Calculated properties

GGA-PBE gives a neutral Ge-on-Hf antisite (site 1 of 2) in tetragonal Hf$_{2}$GeSiO$_{8}$ [I$\bar{4}$, tetragonal] (24-atom cell) a calculated widest gap near the Fermi level of 2.142 eV and a calculated gap between filled and empty levels of 2.142 eV.
When undoped BaZrO3 (Pm-3m) is measured, the band gap is 4.97 eV (powder, 295 K, diffuse reflectance). HSE06@PBE gives substitutional Bi on the Zr site in rhombohedral BaZrO$_{3}$ [R$\bar{3}$m, rhombohedral] (under -2% of biaxial strain in the (111) plane, 14.3% Bi) a calculated widest gap near the Fermi level of 2.035 eV, a calculated gap between filled and empty levels of 1.154 eV, a net spin moment of the cell of 1 μB and a largest spin moment on one atom of 0.204 μB.